First-principles data

C24H12Cl4N4O2S8 (space group P-1), under 6 GPa by r2SCAN+D3(BJ) -> lattice constant a 3.401 Å, lattice constant b 11.19 Å, lattice constant c 15.21 Å, density 2.321 g/cm³, mean distance to the nearest neighbour 1.299 Å, shortest distance from S to its first shell of neighbours 1.703 Å; vs expt.: C24H12Cl4N4O2S8 (P-1): a = 3.757, b = 12.243, c = 15.804 Å (293.1 K, X-ray diffraction, on the paper's own axes)
LaScAl2O6 (space group Imm2), under biaxial strain of +1.6% in the (001) plane by vdW-DF -> computed smallest direct gap 3.747 eV
Cu (space group Fm-3m) by r²SCAN -> density of states within about 0.2 eV of the Fermi level 0.283 states/eV per atom, mean Fermi velocity 11.50 10⁵ m/s
WRuIr2O8 (space group Cmm2), +3% [100] uniaxial strain by r²SCAN -> volume 11 Å³/atom
CsSrCaO6I (space group R3) by DSH -> computed band gap 6.5 eV
C6H10O6 (space group C2), under 4 GPa by evGW0@r2SCAN -> computed band gap 8.1 eV
SmPtGe (space group Cmcm) by HSE -> computed band gap 0.0 eV
L12 Pt3Ag (space group Pm-3m), +2.25% uniaxial strain along [111] by SCAN -> density of states within about 0.2 eV of the Fermi level 0.867 states/eV per atom, mean Fermi velocity 4.106 10⁵ m/s
Ba2CdSe2F2 (space group P-4m2) by GGA-PBEsol -> transverse speed of sound in a polycrystal 2.086 km/s, elastic Debye temperature 239.3 K
Ge3Bi2Se6 (space group R3m), under 0.5 GPa by rev-vdW-DF2 -> volume 25 Å³/atom
ordered Hf0.5Zr0.5B (space group P4/mmm) by TPSS -> volume 14 Å³/atom
LiNi2IO6 (space group R3) by r²SCAN (remark: doubtful) -> hole mass (harmonic mean over directions) 3.134 m_e
ordered GaP0.6As0.4 (space group C2), under biaxial strain of -2% in the (010) plane by CHGNet 0.3.0 (machine-learned potential) -> energy relative to the unstrained cell 2.766 meV/atom, mean in-plane stress, positive in tension -0.961 GPa
InBi2 (space group P6/mmm), -0.8% [1-100] uniaxial strain by optB88-vdW -> density of states within about 0.2 eV of the Fermi level 0.528 states/eV per atom
CrMoRu6 (space group P-6m2) by TM -> density of states within about 0.2 eV of the Fermi level 1.077 states/eV per atom
CdRuNi2C (space group P4/mmm), +4.5% uniaxial strain along [100] by HSE -> density of states within about 0.2 eV of the Fermi level 0.117 states/eV per atom, energy relative to the unstrained cell 17.12 meV/atom, uniaxial stress, positive in tension 9.912 GPa
NbCu2Al6 (space group Fmmm) by GGA-PBEsol -> volume 15 Å³/atom
TaCoCu2Al4 (space group P4/mmm) by GGA-PBEsol (remark: doubtful) -> largest spin moment on one atom 0.294 μB
CaBi2TiO6 (space group R3), under 8 GPa by TPSSh -> computed band gap 3.7 eV
MnFe3S4 (space group P-42m) by GGA-PBEsol -> density of states within about 0.2 eV of the Fermi level 0.714 states/eV per atom, spin polarisation near the Fermi level -24.52 %, largest spin moment on one atom 1.145 μB
Ti2PtAl3 (space group P6_3/mmc) by vdW-DF-C09 -> density of states within about 0.4 eV of the Fermi level 0.944 states/eV per atom, spin polarisation near the Fermi level -4.57 %, largest spin moment on one atom 0.320 μB
C16H8Br2P2O2 (space group P2_1/c) by LDA (remark: doubtful: it includes the strain energy of another functional's geometry) -> formation energy -0.1 eV/atom
Sr2SnPbO6 (space group C2/m) by MACE-MPA-0 (machine-learned potential) (remark: without LO-TO splitting) -> highest zone-center phonon frequency 650 cm-1
Ta4RhSn (space group I422) by PBEsol+DMFT -> computed band gap 0.0 eV